First-principles data

CoNiW2P4 in P-3m1, trigonal
functional: DFT-r2SCAN
average volume per atom: 13.2 Å³ per atom

MgCo2B2 in I4/mmm, tetragonal
functional: PBEsol+DMFT
largest screened d-shell local moment in the paramagnetic phase: 0.069 Bohr magnetons
largest equal-time local magnetic moment of any d shell: 1.375 Bohr magnetons
mass enhancement m*/m: 1.232

barium indium oxide (Ba2In2O5) in P21/c, monoclinic
functional: DSH
theoretical direct gap Eg,dir: 5.369 eV
expt.: Ba2In2O5 (Ima2): optical gap 2.94 eV (at an unstated temperature, by diffuse reflectance spectroscopy, on a polycrystal)

PdSnSe4 in C2/m, monoclinic
functional: vdW-DF2
average volume per atom: 26.8 Å³ per atom

In3Al2P3As2 in Imm2, -1% biaxial strain in the (001) plane
functional: DFT-r2SCAN
remark: without LO-TO splitting
highest-frequency Γ mode without LO–TO splitting: 424 cm-1

Cd3Se2Te in P3m1, trigonal
functional: DFT-HSE06
average volume per atom: 31.0 Å³ per atom

TaCo3 in Fmmm, orthorhombic
functional: DFT-PBEsol
net magnetic moment μ: 0.51 μB/atom

CaSnBr4 in C2/m, monoclinic
functional: r²SCAN+rVV10
remark: without LO-TO splitting
highest-frequency Γ mode without LO–TO splitting: 216 cm-1

Ti2AlN in R3m, rhombohedral
functional: r²SCAN+D3(BJ)
average volume per atom: 12.9 Å³ per atom

palladium diselenide (PdSe2) in P-3m1, trigonal, with the lattice vectors of PdTe2
functional: r²SCAN+rVV10
average DOS within approximately ±0.2 eV of the Fermi level: 0.466 states/eV per atom
Fermi-surface average of vF: 3.787 10⁵ m/s

LaY5Al4 in P4/mmm, tetragonal
functional: DFT-PBEsol
formation energy from the elements: -0.35 eV per atom

CaNi4O8 in R-3m, rhombohedral, uniaxial strain ∥ [0001]: -1.5%
functional: rev-vdW-DF2+U
net magnetic moment μ: 0.15 μB/atom

Sc4Au6CuAg in I4mm, tetragonal
functional: DFT-PBEsol
theoretical electronic band gap: 0.00 eV

awaruite (Ni3Fe), +1.2% (001) biaxial strain
functional: DFT-HSE06
theoretical electronic band gap: 0.00 eV

Fe3CoNi2 in P4/mmm, tetragonal
functional: DFT-r2SCAN
net magnetic moment μ: 1.92 μB/atom

Mg2Hg2Se3Te in P3m1, trigonal, +2% biaxial strain parallel to (0001), zero out-of-plane strain
functional: AM05
elastic strain energy: 6.940 meV/atom
mean in-plane stress σ∥ (positive = tensile): 1.820 GPa

BaMg2InGa in I4mm, tetragonal
functional: DFT-r2SCAN
lattice parameter along the a axis: 4.794 Å
lattice constant c: 12.11 Å
volumetric mass density: 4.421 g cm⁻³
average distance from each atom to its closest neighbor: 2.965 Å

Sn5Ge2Si3 in R3m
functional: PET-MAD-S 1.6 (machine-learned potential)
remark: without LO-TO splitting
highest-frequency Γ mode without LO–TO splitting: 378 cm-1

MgY2Li in P4mm, tetragonal
functional: DFT-r2SCAN
average volume per atom: 27.3 Å³ per atom

TaW2Mo3 in P4/mmm, tetragonal
functional: DFT-HSE06
lowest zone-center optical phonon frequency (negative if imaginary): 95.07 cm-1

geikielite (magnesium titanium trioxide), uniaxial strain ∥ [1-100]: -1.2%
functional: rigid-ion Morse (force field)
elastic strain energy: 1.247 meV/atom
longitudinal stress in uniaxial tension (+) or compression (−): -3.162 GPa

hexagonal GST147, +1.5% uniaxial deformation along [11-20], cell otherwise fixed
functional: rVV10
remark: doubtful: the gap is so narrow that the bands may be crossed or inverted
theoretical direct gap Eg,dir: 0.125 eV

indium orthophosphate (InPO4) in I-4, tetragonal
functional: SG4
average volume per atom: 17.8 Å³ per atom
expt.: InPO4 (Cmcm): volume 11.75 Å³/atom (diffraction)

NbPt4 in I4/m, tetragonal
functional: DFT-r2SCAN
lattice parameter along the a axis: 6.304 Å
lattice constant c: 3.930 Å
volumetric mass density: 18.57 g cm⁻³
average distance from each atom to its closest neighbor: 2.775 Å
average distance from Nb to its 12 nearest neighbors: 2.797 Å

Tl2Au2Se3S in Amm2, orthorhombic, uniaxial strain ∥ [010]: +1.2%
functional: DFT-PBEsol
average DOS within approximately ±0.2 eV of the Fermi level: 0.115 states/eV per atom
elastic strain energy: 0.277 meV/atom
longitudinal stress in uniaxial tension (+) or compression (−): 0.284 GPa

WPt2 in Immm, -2.25% uniaxial strain along [100]
functional: DFT-HSE06
remark: without LO-TO splitting
highest-frequency Γ mode without LO–TO splitting: 193 cm-1

Mo4C3Si in Pmm2, orthorhombic
functional: SevenNet-l3i5 (machine-learned potential)
formation energy from the elements: -0.01 eV per atom

Ga3AlP2Sb2 in Cmm2, +3% uniaxial strain along [001]
functional: GW (G₀W₀@HSE06)
theoretical direct gap Eg,dir: 1.037 eV

trinickel silicide (Ni3Si) in Fm-3m, cubic
functional: MACE-MPA-0 (machine-learned potential)
average volume per atom: 10.8 Å³ per atom

CaCuB in P-6m2, hexagonal
functional: r²SCAN+rVV10
formation energy from the elements: 0.13 eV per atom

Hf4Pt3NiGe4 in R3m, rhombohedral
functional: DFT-r2SCAN
harmonic average of the effective mass of holes over crystal directions: 0.392 mₑ

TaAg2Cu3 in P4mm, tetragonal, under 4 GPa
functional: DFT-r2SCAN
volumetric strain: -2.550 %